Ag3Cl2Br (space group I4/mmm) was studied in DFT-PBEsol, where its K_0 equals 55 GPa. In the lab, Si (Fd-3m) shows a bulk modulus of 97.8 GPa (single crystal, 293 K, from single-crystal elastic constants). Within GFN1-xTB (tight binding), beta-tin elemental silicon is found to have a K_0 of 120 GPa. InSbCl3I3 (space group P3, no. 143) was studied in PBE+D3(BJ), where its K_0 equals 11 GPa. Within SevenNet-l3i5+D3(BJ) (machine-learned potential), PbGeBr6 (space group P312) is found to have a K_0 of 11 GPa. AlPb2VO6 (space group Amm2) was studied in PET-MAD-S 1.6 (machine-learned potential), where its K_0 equals 110 GPa. In the lab, CdTe (F-43m) shows a bulk modulus of 43.7 GPa. Within DFT-PBEsol, cadmium(II) telluride is found to have a K_0 of 42 GPa. Li2HSeCl (space group Imma, no. 74) was studied in DFT-PBEsol, where its K_0 equals 14 GPa. Experiment gives AuZn (Pm-3m) a bulk modulus of 138.4 GPa (single crystal, from measured elastic constants). Within DFT-PBE, B2 AuZn is found to have a K_0 of 117 GPa. Ti2TaNbRu4 (space group P4/mmm, no. 123) was studied in PET-OMAD-S (machine-learned potential), where its K_0 equals 229 GPa. Within DFT-r2SCAN, MgAlSi (space group P4/nmm, no. 129) is found to have a K_0 of 70 GPa. InGaBi2 (space group R-3m) was studied in vdW-DF-cx, where its K_0 equals 51 GPa. Within PET-OMat-S (machine-learned potential), Zr3Si3N8 (space group R3, no. 146) is found to have a K_0 of 148 GPa.